First-principles data

- tetragonal Cl1 Pr1 S1 [P4/nmm, no. 129]: B3LYP calculated E_g 2.24 eV
- tetragonal Ag1 As2 In3 S2 [P-4m2, no. 115]: DFT (PBEsol) lowest zone-center optical phonon frequency (negative if imaginary) 35.88 cm⁻¹
- scheelite lutetium vanadate, -1.2% biaxial strain parallel to (110): r2SCAN meta-GGA effective mass of electrons 2.31 m_e
- monoclinic Ni-Cu-Sn-Bi compound Ni2Cu4SnBi7 [Pm, no. 6]: mBEEF calculated E_g 0.00 eV
- SrNiSO6 [P312]: DFT (PBEsol) atomic volume 11.4 Å³/atom
- orthorhombic CdZr3O (cadmium zirconium oxide) [Cmcm, no. 63]: DFT (PBEsol) electronic density of states near the Fermi level (within about 0.2 eV) 0.689 states/eV per atom, isotropic shear modulus μ (Hill approximation) 64.26 GPa, Young's modulus E in the Hill approximation 166.1 GPa, VRH Poisson's ratio 0.292, longitudinal sound speed in the polycrystalline material 5.388 km/s, polycrystalline shear wave velocity 2.920 km/s
- tetragonal Rh-Pd-In compound RhPdIn2 [P4/mmm, no. 123], P4/mmm (form 1) before relaxation: PET-OMat-S (machine-learned potential) isotropic shear modulus μ (Hill approximation) 30.21 GPa, Young's modulus E in the Hill approximation 83.90 GPa, c11 147.5 GPa, c12 106.8 GPa, c13 120.4 GPa, c33 138.5 GPa
- monoclinic S2 Se1 Te1 Zn4 [Pm, no. 6]: Stillinger-Weber (force field) atomic volume 22.9 Å³/atom
- tetragonal CrCu5P (chromium copper phosphide) [P4/mmm, no. 123]: MACE-MPA-0 (machine-learned potential) (remark: not the ground state) incompressibility 120 GPa
- orthorhombic ordered Hf0.5Ti0.5O2 [Cmmm, no. 65]: r2SCAN meta-GGA incompressibility 236 GPa [experiment: Hf0.5Ti0.5O2 (columbite-type (alpha-PbO2), disordered cations, Pbcn): bulk modulus 147 GPa (ceramic, 300 K, high-pressure x-ray diffraction)]
- KRbSe2O8F2 [P1], -3% biaxial strain in the (010) plane, other dimensions held: DFT (PBEsol) calculated E_g 2.99 eV
- tetragonal Ti-Fe-In compound Ti2Fe2In [P4/mbm, no. 127]: DFT-LDA magnetic moment per atom 0.48 μB/atom